Computed values

When hexagonal Al1 Co3 Ge2 in P6/mmm is calculated with DFT (LDA), the volume per atom is 13.1 Å³/atom.

We ran rigid-ion Morse (force field) on rhombohedral Ba1 Ge1 O3 in R-3 and found that its volume per atom is 14.0 Å³/atom.

We ran LAK on Li2MgCd in Fm-3m and found that its volume per atom is 19.4 Å³/atom.

We ran DFT-r2SCAN on Ca4Al3GaO10 in C2/m and found that its volume per atom is 11.7 Å³/atom.

When cubic Ga3 Ge4 Pt4 Ti1 in P-43m is calculated with r2SCAN+SOC, the volume per atom is 17.6 Å³/atom.

When hexagonal S2 Zr1 in P6₃mc (+3% uniaxial strain along [11-20]) is calculated with rVV10, the volume per atom is 23.7 Å³/atom.

When triclinic Ga1 I2 In1 Se2 in P1 is calculated with r2SCAN+D3(BJ), the volume per atom is 33.5 Å³/atom.

When tetragonal Cd3 Mn2 Se1 Te4 in I-4m2 is calculated with DFT-PBEsol (remark: not the ground state), the volume per atom is 31.2 Å³/atom.

When Ca3Sb2S4Te2 in R-3m (+1.5% biaxial strain in the (0001) plane) is calculated with rVV10, the volume per atom is 27.4 Å³/atom.

We ran MACE-MPA-0 (machine-learned potential) on orthorhombic Ir1 N2 Pt1 Sr2 in Pmmm and found that its volume per atom is 19.0 Å³/atom.

When tetragonal Ag1 Cl4 In1 in I-4 (at 1.5 GPa) is calculated with DFT-HSE06, the volume per atom is 28.4 Å³/atom.

We ran r2SCAN+SOC on tetragonal Si4 Ta1 Zr5 in P4/m and found that its volume per atom is 18.2 Å³/atom.

When cubic Ru1 Ti3 in Pm-3n is calculated with DFT-r2SCAN, the volume per atom is 15.7 Å³/atom.

We ran PET-MAD-S 1.6 (machine-learned potential) on rhombohedral Ga2 P1 Sb1 in R3m (+2.4% uniaxial strain along [0001]) and found that its volume per atom is 24.8 Å³/atom.

When trigonal B1 In3 N3 P1 in P3m1 (+1% biaxial strain in the (11-20) plane) is calculated with optB88-vdW, the volume per atom is 15.6 Å³/atom.

When trigonal Ge1 Sc2 in P-3m1 is calculated with optPBE-vdW, the volume per atom is 25.3 Å³/atom.

We ran vdW-DF3-opt1 on hexagonal Ni₃Sn (-0.8% biaxial strain in the (0001) plane) and found that its volume per atom is 12.4 Å³/atom. Experiment gives unstrained Ni3Sn (P63/mmc) a volume of 12.89 Å³/atom (diffraction).

When Mo2RhAl in Pmmm is calculated with GAM, the volume per atom is 14.9 Å³/atom.

We ran rMS-RPBEl on trigonal C1 Si1 Ti1 V1 in P-3m1 and found that its volume per atom is 12.1 Å³/atom.

When Hf2N2S in P-3m1 (at 6 GPa) is calculated with MS2, the volume per atom is 13.6 Å³/atom.

We ran DFT-r2SCAN on tetragonal Pb4 Se1 Te3 in P4/mmm and found that its volume per atom is 33.6 Å³/atom.

When cubic C2 Si1 Sn1 Y6 in Fm-3m is calculated with vdW-DF3-opt1, the volume per atom is 22.1 Å³/atom.

We ran optB88-vdW on tetragonal Be1 Cd4 S5 in I-4 and found that its volume per atom is 23.0 Å³/atom.

We ran MACE-MPA-0 (machine-learned potential) on TlScF6 in R-3 (at 5 GPa) and found that its volume per atom is 13.8 Å³/atom.

When rutile SnO₂ in P4₂/mnm (+2.4% uniaxial strain along [001]) is calculated with rigid-ion Morse (force field), the volume per atom is 12.1 Å³/atom. Experiment gives unstrained SnO2 (P42/mnm) a volume of 11.92 Å³/atom (diffraction).

When MgO2 in Pa-3 is calculated with MACE-MPA-0 (machine-learned potential), the volume per atom is 9.9 Å³/atom.

When rhombohedral Al1 As1 P1 Sc1 in R3m (+0.5% biaxial strain in the (11-20) plane) is calculated with MS-B86bl, the volume per atom is 25.2 Å³/atom.

We ran DFT-PBEsol on hexagonal Cu1 Sb1 in P6₃/mmc and found that its volume per atom is 18.8 Å³/atom.

We ran SOGGA on trigonal Al4 Cu2 Ir1 Pt1 in P3m1 and found that its volume per atom is 14.4 Å³/atom.

We ran rVV10 on monoclinic Hf3 S3 Se2 Te1 in Cm and found that its volume per atom is 25.5 Å³/atom.

When Hf4Ni in I4/m (at 6 GPa) is calculated with DFT-r2SCAN, the volume per atom is 18.6 Å³/atom.

When K2InH5 in P4/mmm is calculated with MS2, the volume per atom is 17.6 Å³/atom.